When LaZn₅ (P6/mmm, no. 191) is calculated with rSCAN, the density of states within about 0.2 eV of the Fermi level is 0.358 states/eV per atom. In the lab, CrSe (P63/mmc) shows an ordered moment of 2.9 μB (powder, for Cr, in the basal plane, neutron diffraction). We ran GGA-PBEsol on chromium(II) selenide (P6₃/mmc, no. 194) (remark: not the ground state) and found that its density of states within about 0.2 eV of the Fermi level is 0.729 states/eV per atom, its mean Fermi velocity is 3.341 10⁵ m/s, its spin polarisation near the Fermi level is 43.42 % and its largest spin moment on one atom is 3.073 μB. When a 2D sheet of NbMoS₄ (-0.75% uniaxial strain in its plane, at right angles to a shortest lattice vector) is calculated with GFN1-xTB (tight binding), the density of states within about 0.2 eV of the Fermi level is 0.823 states/eV per atom, the energy relative to the unstrained cell is 0.318 meV/atom and the uniaxial stress, positive in tension is -0.517 N/m. When Bi2RuAlO6 (Fm-3m) is calculated with GGA-PBEsol, the density of states within about 0.2 eV of the Fermi level is 0.439 states/eV per atom and the spin polarisation near the Fermi level is -17.77 %. When Co₄Al₃Fe (P4/mmm, no. 123) (+3% biaxial strain in the (100) plane) is calculated with GGA-PBE (remark: doubtful), the density of states within about 0.2 eV of the Fermi level is 0.351 states/eV per atom and the spin polarisation near the Fermi level is 36.70 %. We ran PBE+D3 on SbAgSn2Al2 (P-6m2) (at 6 GPa) (remark: doubtful) and found that its density of states within about 0.2 eV of the Fermi level is 0.334 states/eV per atom. We ran GGA-PBEsol on VW (Cmmm) (-4.5% biaxial strain in the (001) plane, other dimensions held) and found that its density of states within about 0.2 eV of the Fermi level is 0.778 states/eV per atom and its mean Fermi velocity is 5.655 10⁵ m/s. We ran revPBE on CoNiGeSi (P2₁/m, no. 11) (+2% biaxial strain in the (010) plane, other dimensions held) and found that its density of states within about 0.2 eV of the Fermi level is 0.454 states/eV per atom, its energy relative to the unstrained cell is 10.93 meV/atom and its mean in-plane stress, positive in tension is 6.379 GPa. When Hf₂Ag (I4/mmm, no. 139) (at 6 GPa) is calculated with GGA-PBE, the density of states within about 0.2 eV of the Fermi level is 0.405 states/eV per atom and the mean Fermi velocity is 4.890 10⁵ m/s. When LiAg₇ (Fm3̄m, no. 225) is calculated with RPBE, the density of states within about 0.2 eV of the Fermi level is 0.303 states/eV per atom. We ran PBE+D3(BJ) on a sheet of Au2AlGaSe2Te2 (on the lattice of In2AlGaSe2Te2) and found that its density of states within about 0.2 eV of the Fermi level is 0.479 states/eV per atom. We ran GGA-PBEsol on L12 AuCu₃ (Pm3̄m, no. 221) (+1% uniaxial strain along [001]) and found that its density of states within about 0.2 eV of the Fermi level is 0.294 states/eV per atom, its mean Fermi velocity is 8.464 10⁵ m/s, its energy relative to the unstrained cell is 0.255 meV/atom and its uniaxial stress, positive in tension is 0.846 GPa. We ran r²SCAN on La₂Ag₅Al (R3̄m, no. 166) and found that its density of states within about 0.2 eV of the Fermi level is 0.511 states/eV per atom. We ran rev-vdW-DF2 on PbGe₂C (P3m1, no. 156) and found that its density of states within about 0.2 eV of the Fermi level is 0.494 states/eV per atom and its mean Fermi velocity is 6.726 10⁵ m/s. We ran GGA-PBE on CaTaFe₄ (F4̄3m, no. 216) and found that its density of states within about 0.2 eV of the Fermi level is 0.733 states/eV per atom, its spin polarisation near the Fermi level is 17.47 % and its largest spin moment on one atom is 1.772 μB. We ran WC on Sr₂TiNbO₆ (P4/mmm, no. 123) (+2.4% biaxial strain in the (110) plane, other dimensions held) and found that its density of states within about 0.2 eV of the Fermi level is 0.223 states/eV per atom, its energy relative to the unstrained cell is 18.87 meV/atom and its mean in-plane stress, positive in tension is 9.401 GPa.